Calculations on alpha-MgH2(100) (P42/mnm) (6.7-Å-thick slab) with HSE06 yield an ionization potential of 6.65 eV.

Calculations on the (0001) surface of ilmenite-type ZnSnO3 (R-3) (9.5 Å film) with PBE+D3(BJ) yield an ionization potential of 6.90 eV.

Calculations on a 2D slab of Sb2S3 (C2/m) (1L) with revPBE+D3(BJ) yield an ionization potential of 6.23 eV.

With PBEsol, we obtain for the (11-20) surface of AsP (R3m) (21.8 Å film) an ionization potential of 4.79 eV.

When GeS (orthorhombic (GeS-type, Pnma)) is measured, the ionisation energy is 5.7 eV (photoemission). With PBE0@PBE, we obtain for a 2D slab of orthorhombic GeS (Pnma) (1L) an ionization potential of 5.68 eV.

With PBE, we obtain for InAl2AsBi2(010) (Cm) (4.5-Å-thick slab) an ionization potential of 4.76 eV.

With WC, we obtain for MgPbSe2(11-20) (R-3m) (8.1-Å-thick slab) an ionization potential of 5.17 eV.

With PBEsol, we obtain for Sn2Sb2SeTe4(010) (Cm) (12.2-Å-thick slab) an ionization potential of 4.41 eV.